DFT results

LAK gives ZrW2O8 (zirconium tungstate) (P2_13) a calculated VBM–CBM gap of 4.26 eV. When it is measured, the band gap is 4.0 eV.
HSE06+D3 predicts that LiNO3 (lithium nitrate) (R-3c) has a calculated VBM–CBM gap of 5.27 eV.
r2SCAN-L predicts that sulvanite-type copper niobium selenide has a calculated VBM–CBM gap of 1.45 eV. Experimentally, Cu3NbSe4 (P-43m) has a band gap of 2.14 eV (powder, optical absorption).
r2SCANh predicts that demicheleite-(Br) (BiSBr) (Pnma) has a calculated VBM–CBM gap of 2.91 eV. As measured, BiSBr (Pnma) has an optical gap of 1.96 eV (optical absorption).
G0W0 from HSE06 predicts that Li2Mo2O5(SeO3)2 (Pmn2_1) (with r2SCAN cell and atomic positions) has a calculated VBM–CBM gap of 5.06 eV.
PBE0 predicts that chalcopyrite copper aluminum sulfide (with r2SCAN cell and atomic positions) has a calculated VBM–CBM gap of 3.86 eV. Experimentally, CuAlS2 (I-42d) has a band gap of 3.49 eV (chalcopyrite, direct).
G0W0 from r2SCAN predicts that chernovite (yttrium arsenate) (with r2SCAN cell and atomic positions) has a calculated VBM–CBM gap of 7.19 eV.
r2SCAN0 predicts that L21 Ru2TiSn has a calculated VBM–CBM gap of 1.45 eV.
r2SCANh gives cubic perovskite rubidium cobalt fluoride a calculated VBM–CBM gap of 3.83 eV.
G0W0 from PBE predicts that LiBaB9O15 (R-3c) (with r2SCAN cell and atomic positions) has a calculated VBM–CBM gap of 8.76 eV.
r2SCAN predicts that rocksalt cerium mononitride has a calculated VBM–CBM gap of 0.00 eV. Experiment gives it a band gap of 0 eV (a metal, no gap).
LDA predicts that GdAlO3 perovskite (Pnma) has a calculated VBM–CBM gap of 3.43 eV. When it is measured, the optical gap is 7.08 eV (host exciton energy).